First-principles data

Q: What does HSE06 give for NpSb (P4/mmm) (remark: doubtful: it relaxed to a cell whose proportions differ from the given one's by over 8%)?
A: The transverse speed of sound in a polycrystal is 1.693 km/s and the elastic Debye temperature is 185.4 K.

Q: What does SevenNet-0 (machine-learned potential) give for triclinic W2Mo4AlGa (P1)?
A: The transverse speed of sound in a polycrystal is 2.783 km/s and the elastic Debye temperature is 373.4 K.

Q: What does r2SCAN give for orthorhombic PdPb (Cmcm)?
A: The transverse speed of sound in a polycrystal is 1.418 km/s and the elastic Debye temperature is 169.9 K.

Task: estimate the PET-OMAD-S (machine-learned potential) result for orthorhombic SrMgSn2Se4 (Imma) (ordered Imma structure with 62% unlike-atom pairs).
Answer: transverse speed of sound in a polycrystal 2.191 km/s and elastic Debye temperature 245.8 K

Task: estimate the PBEsol result for tetragonal NbMnPd6 (P4/mmm) (10 GPa).
Answer: transverse speed of sound in a polycrystal 3.030 km/s and elastic Debye temperature 418.4 K

Task: estimate the HSEsol result for monoclinic SrRuO3 (P21/m).
Answer: transverse speed of sound in a polycrystal 3.500 km/s and elastic Debye temperature 506.2 K
Experiment gives SrRuO3 (Pnma) a transverse speed of sound of 3.083 km/s (polycrystal, 295 K, experimental column of Table IV) and a Debye temperature of 413 K (polycrystal, calorimetric, T^3 term of the low-temperature specific heat).

Q: What does PET-OMat-S (machine-learned potential) give for TiW2Mo4Al (R3m) (R3m order with 75% unlike pairs)?
A: The transverse speed of sound in a polycrystal is 2.561 km/s and the elastic Debye temperature is 342.2 K.

Task: estimate the r2SCAN result for orthorhombic Na2MnS2 (Ibam) (remark: not the ground state).
Answer: transverse speed of sound in a polycrystal 2.366 km/s and elastic Debye temperature 281.6 K

Task: estimate the PET-OMAD-S (machine-learned potential) result for monoclinic Ag3TeSe4 (C2/m).
Answer: transverse speed of sound in a polycrystal 1.561 km/s and elastic Debye temperature 188.2 K

Q: What does MACE-MPA-0 (machine-learned potential) give for SrCa2Te3 (C2/m) (C2/m order)?
A: The transverse speed of sound in a polycrystal is 2.259 km/s and the elastic Debye temperature is 228.7 K.

Q: What does HSE06 give for triclinic AlPS2Se2 (P1)?
A: The transverse speed of sound in a polycrystal is 2.240 km/s and the elastic Debye temperature is 251.8 K.

Task: estimate the r2SCAN result for orthorhombic Ca2HfS4 (Pbam).
Answer: transverse speed of sound in a polycrystal 2.892 km/s and elastic Debye temperature 339.0 K

Q: What does r2SCAN give for cubic VCo2Pb (Fm-3m)?
A: The transverse speed of sound in a polycrystal is 2.042 km/s and the elastic Debye temperature is 284.4 K.

Task: estimate the HSE03 result for orthorhombic CdMn2O4 (Imma).
Answer: transverse speed of sound in a polycrystal 3.037 km/s and elastic Debye temperature 444.1 K

Task: estimate the HSE06 result for Sc2TaCo (Imm2).
Answer: transverse speed of sound in a polycrystal 2.997 km/s and elastic Debye temperature 376.6 K

Q: What does PBEsol give for tetragonal CoNi3 (I4/mmm)?
A: The transverse speed of sound in a polycrystal is 3.515 km/s and the elastic Debye temperature is 534.6 K.

Task: estimate the PBEsol result for tetragonal Mn5B3 (I4/mcm).
Answer: transverse speed of sound in a polycrystal 4.881 km/s and elastic Debye temperature 786.1 K

Q: What does PBEsol give for Y3MnO (P4/mbm)?
A: The transverse speed of sound in a polycrystal is 2.853 km/s and the elastic Debye temperature is 347.0 K.

Task: estimate the r2SCAN result for tetragonal Fe3PdNi12 (P4/mmm).
Answer: transverse speed of sound in a polycrystal 3.282 km/s and elastic Debye temperature 489.6 K

Task: estimate the MACE-MPA-0 (machine-learned potential) result for orthorhombic Sc4AsTeSeS (Imma) (ordered Imma structure with 100% unlike-atom pairs).
Answer: transverse speed of sound in a polycrystal 3.208 km/s and elastic Debye temperature 384.1 K

Task: estimate the PBEsol result for ZnBr3 (C2).
Answer: transverse speed of sound in a polycrystal 1.040 km/s and elastic Debye temperature 107.4 K

Task: estimate the r2SCAN result for tetragonal Co2B (I4/mcm).
Answer: transverse speed of sound in a polycrystal 4.018 km/s and elastic Debye temperature 651.6 K

Task: estimate the r2SCAN result for orthorhombic In3AlAs2Sb2 (Pmm2).
Answer: transverse speed of sound in a polycrystal 2.295 km/s and elastic Debye temperature 244.4 K

Q: What does r2SCAN give for tetragonal W2MnPtNi2 (P4mm) (remark: not the ground state)?
A: The transverse speed of sound in a polycrystal is 2.450 km/s and the elastic Debye temperature is 342.5 K.

Task: estimate the MACE-MPA-0 (machine-learned potential) result for triclinic YSc2GaN4 (P1) (ordered P1 structure with 54% unlike-atom pairs).
Answer: transverse speed of sound in a polycrystal 4.069 km/s and elastic Debye temperature 589.4 K

Q: What does PBEsol give for hexagonal Cr3AlN2 (P63/mmc) (at the lattice parameters of Ti3AlN2)?
A: The transverse speed of sound in a polycrystal is 3.235 km/s and the elastic Debye temperature is 466.1 K.

Task: estimate the PBEsol result for orthorhombic AuZn2 (Immm).
Answer: transverse speed of sound in a polycrystal 1.320 km/s and elastic Debye temperature 180.9 K

Task: estimate the PBEsol result for rhombohedral ScCu2TaO6 (R3) (remark: doubtful).
Answer: transverse speed of sound in a polycrystal 2.178 km/s and elastic Debye temperature 332.7 K

Q: What does MACE-MPA-0 (machine-learned potential) give for hexagonal Zr3NbAl2C2 (P-6m2)?
A: The transverse speed of sound in a polycrystal is 3.812 km/s and the elastic Debye temperature is 493.8 K.

Task: estimate the PET-OMAD-S (machine-learned potential) result for Cu2SiSe3 (Cm) (Cm order with 50% unlike pairs).
Answer: transverse speed of sound in a polycrystal 1.874 km/s and elastic Debye temperature 230.0 K

Task: estimate the PBEsol result for hexagonal CaYSe2 (P63/mmc).
Answer: transverse speed of sound in a polycrystal 2.754 km/s and elastic Debye temperature 315.3 K

Task: estimate the HSE06 result for orthorhombic PdZn (Pmmn).
Answer: transverse speed of sound in a polycrystal 1.720 km/s and elastic Debye temperature 236.7 K